{"formula": "V2GaSn2", "sg": "Cmce, orthorhombic", "xc": "r2SCAN meta-GGA", "heat of formation [eV per atom]": -0.12}
{"formula": "TiW4C5", "sg": "R-3m, rhombohedral", "case": "spin-unpolarized", "xc": "r2SCAN meta-GGA", "heat of formation [eV per atom]": -0.32}
{"formula": "LiMn2O4", "sg": "Fd-3m", "xc": "DFT (PBE)", "heat of formation [eV per atom]": -1.85, "expt.": "formation enthalpy = -1381 kJ/mol, or -2.044 eV/atom (298 K)"}
{"formula": "Cs2Cr3TiO12", "sg": "R32, rhombohedral", "xc": "r2SCAN meta-GGA", "heat of formation [eV per atom]": -2.16}